Benchmark for LiCa2InGe2 (Pnma)

Volume
- calculated, r2SCAN: 22.44 Å³/atom
- expt.: 22.66 Å³/atom (223 K, diffraction)